We ran rev-vdW-DF2 on AlPSe (P2$_{1}$/m) and found that its conduction-band effective mass is 0.35 m_0.

We ran SevenNet-0 (machine-learned potential) on Co3Ag2Cu (C2/m) (remark: doubtful: it relaxed to a cell whose proportions differ from the given one's by over 8%) and found that its mean atomic volume is 13.3 Å^3/atom.

We ran LDA on cesium tetrafluoroaluminate (P4/mmm) and found that its mean atomic volume is 14.2 Å^3/atom. Measurements on CsAlF4 (P-62m) find a volume of 16.12 Å³/atom (diffraction).

We ran PET-OMat-S (machine-learned potential) on Zn2VSe4 (I-4) (+1.2% biaxial strain in the (001) plane) and found that its mean atomic volume is 25.2 Å^3/atom.

When Ca$_{2}$SnS$_{2}$Se$_{2}$ (I4/mmm) is calculated with WC, the calculated band gap is 0.00 eV.

We ran GGA-PBEsol on MgCd2Sn2O5 (Cm) and found that its hole effective mass (harmonic mean over directions) is 1.318 m_0.

We ran HSE06 on gallium scandium oxide (GaScO$_{3}$) (R3m) and found that its calculated min. direct gap is 3.699 eV.

When C$_{2}$H$_{9}$N$_{4}$Te$_{4}$P (Cc) is calculated with DSH, the calculated min. direct gap is 2.517 eV.